Calculated properties

GGA-PBEsol gives ordered Si0.5Sn0.5 (No. 186) (at 2 GPa) a calculated lowest direct bandgap of 0.196 eV. GGA-PBE predicts that lithium oxide (No. 224) has a calculated lowest direct bandgap of 3.239 eV. When Ba0.5Sr0.5TiO3 (alloy, Pm-3m) is measured, the smallest direct gap is 3.96 eV (film, optical transmittance). rSCAN gives ordered Ba0.5Sr0.5TiO3 (No. 160) a calculated lowest direct bandgap of 2.411 eV. GGA-PBE predicts that Sn3HfO8 (No. 65) has a calculated lowest direct bandgap of 1.623 eV.